Q: What does MACE-MPA-0 (machine-learned potential) give for rhombohedral As3 Sn4 in R-3m, No. 166?
A: The V/N is 25.6 Å³ per atom.
As measured, it has a volume of 24.76 Å³/atom (diffraction).

Q: What does r2SCAN give for orthorhombic ordered Si0.5Ge0.5O2 in Pnc2, No. 30?
A: The unit cell dimension a is 4.639 Å, the unit cell dimension b is 4.196 Å and the cell parameter along the c axis is 5.181 Å.

Task: estimate the HSE06 result for monoclinic ordered Ga0.4Al0.6As in Cm, No. 8.
Answer: theoretical smallest direct gap 1.908 eV

Task: estimate the PBEsol result for a (100)-oriented orthorhombic Mg1 Ni2 P1 surface in Pnma, No. 62 (12.8 Å slab).
Answer: DOS within ~0.2 eV of E_F 0.409 states/eV per atom

Q: What does PBEsol give for a scandium substitutional on hafnium (ScHf) in C15 HfW2 in Fd-3m, No. 227 (sublattice concentration 1/8)?
A: The substitution energy is 0.63 eV.

Task: estimate the PBE+D3 result for monoclinic Cu1 O6 Si2 Zn1 in Cm, No. 8 (remark: doubtful: it includes the strain energy of another functional's geometry).
Answer: E_form -1.83 eV atom⁻¹

Q: What does RPBE give for a (110)-oriented cubic Al2 Co1 Ir1 surface in Fm-3m, No. 225 (6.2 Å slab) (remark: doubtful: it includes the strain energy of another functional's geometry)?
A: The surface energy γ is 2.01 J/m².

Task: estimate the LDA result for monoclinic ordered In0.5Ga0.5Se0.5Te0.5 in C2, No. 5.
Answer: orientationally averaged effective hole mass (harmonic average) 0.438 m_e

Q: What does PBEsol give for a neutral C vacancy (site 2 of 2) in Zr5Al2C3 in R-3m (30-atom cell, from the pure elements)?
A: The ΔE_f is 3.09 eV.

Q: What does PBEsol give for a neutral Tl-on-Sb antisite in TlSbPBr in R3m (28-atom cell, from the pure elements)?
A: The ΔE_f is 0.21 eV.

Task: estimate the PBE result for the (110) surface of MnSb4 in C2/m (11.8 Å film).
Answer: surface energy γ 0.67 J/m²

Task: estimate the LDA result for a two-dimensional (2D) nanosheet of rhombohedral Bi1 Ge1 Sb1 Te4 in R3m, No. 160 (2 ML).
Answer: cleavage energy 0.35 J/m²

Task: estimate the PBEsol result for a (010)-oriented orthorhombic ordered ZnS0.6Se0.2Te0.2 surface in Imm2, No. 44 (5.9 Å slab).
Answer: valence band maximum below the vacuum level 5.11 eV

Task: estimate the PBEsol result for orthorhombic ordered ZnS0.5Se0.25Te0.25 in Pmm2, No. 25 (-3% (010) epitaxial strain, {100} in tetragonal indexing).
Answer: unit cell dimension a 3.861 Å, unit cell dimension b 4.079 Å and cell parameter along the c axis 10.79 Å

Q: What does r2SCAN give for trigonal Ge1 Si4 Sn1 in P3m1, No. 156?
A: The unit cell dimension a is 4.009 Å and the cell parameter along the c axis is 9.827 Å.

Task: estimate the r2SCAN result for orthorhombic ordered AgTiSi0.5Ge0.5 in Pmn2_1, No. 31.
Answer: DOS within ~0.4 eV of E_F 0.690 states/eV per atom

Q: What does PBEsol give for a niobium substitutional on hafnium (NbHf) (site 2 of 2) in tetragonal ordered Hf0.8Ti0.2N in I4/mmm, No. 139 (sublattice concentration 1/20)?
A: The DOS within ~0.4 eV of E_F is 0.338 states/eV per atom.

Task: estimate the PBE result for a (10-10) film of AuCuSn2 (about 8 Å thick, with Ag for the outermost Sn).
Answer: mean nearest-neighbor separation 2.627 Å, vertical height h between the lowest and highest atoms 5.276 Å and separation between a replacement atom and the closest atom in the rest of the thin film 2.619 Å

Q: What does r2SCAN give for Sn substituting for Bi in Bi2Ti4O11 in C2/m (1 in 4) (remark: doubtful)?
A: The theoretical maximum gap around the Fermi energy is 0.852 eV.
Measurements on undoped Bi2Ti4O11 (monoclinic, C2/c) find an optical gap of 3.24 eV (powder, UV-Vis diffuse reflectance).

Task: estimate the r2SCAN result for a (110)-oriented double perovskite Ba2CaMoO6 surface (11.8 Å slab).
Answer: valence band maximum below the vacuum level 5.12 eV

Q: What does r2SCAN give for a neutral carbon vacancy defect (VC) (next to 4 Hf and 2 Ta) in tetragonal C2 Hf1 Ta1 in P4/mmm, No. 123 (32-atom supercell, referenced to the pure elements)?
A: The ΔE_f is 1.66 eV.

Q: What does HSEsol give for a (110)-oriented rocksalt magnesia surface (9.0 Å slab)?
A: The theoretical band gap is 3.44 eV.
In the lab, bulk MgO (Fm-3m) shows a band gap of 7.7 eV (approximate).

Task: estimate the PBE result for the (110) surface of ZnTe in F-43m (10.9 Å film).
Answer: surface energy γ 0.24 J/m²
Measurements on the (110) surface of ZnTe (F-43m) find a surface energy of 0.56 J/m² ((110) face, fracture energy, fracture experiments).

Q: What does r2SCAN give for a neutral carbon vacancy defect (VC) in hexagonal C1 Mo1 N1 Ta1 in P-6m2, No. 187 (simulation box of 32 atoms)?
A: The DOS within ~0.4 eV of E_F is 0.396 states/eV per atom.

Task: estimate the LDA result for hexagonal Be5 Hf1 in P6/mmm, No. 191.
Answer: V/N 9.7 Å³ per atom

Task: estimate the LDA result for a sheet of SbP in Aem2 (1 layer).
Answer: theoretical band gap 0.41 eV

Task: estimate the PBE result for the (111) surface of Pt3Al in Pm-3m (8.9 Å film).
Answer: DOS within ~0.2 eV of E_F 0.868 states/eV per atom

Q: What does revPBE+D3(BJ) give for a (11-20)-oriented rhombohedral ordered LiAgCl1.5Br0.5 surface in R3m, No. 160 (5.7 Å slab) (remark: doubtful: it includes the strain energy of another functional's geometry)?
A: The surface energy γ is 0.68 J/m².

Q: What does r2SCAN give for the (101) surface of Zr2Ni in I4/mcm (4.0 Å film) (remark: doubtful: it includes the strain energy of another functional's geometry)?
A: The surface energy γ is 1.80 J/m².

Q: What does PBEsol give for a neutral nitrogen interstitial defect (N_i) in rutile ruthenium(IV) oxide (biaxially strained by +1% in the (001) plane, cell of 24 atoms)?
A: The largest atomic shift in the host crystal is 0.987 Å.

Task: estimate the PBEsol result for monoclinic Ga2 Ge1 O7 Si1 in Cm, No. 8.
Answer: V/N 10.8 Å³ per atom

Q: What does PBE give for an iron substitutional on germanium (FeGe) in a sheet of Br6 Ge1 Mg1 (sublattice concentration 1/4)?
A: The valence band maximum below the vacuum level is 6.43 eV.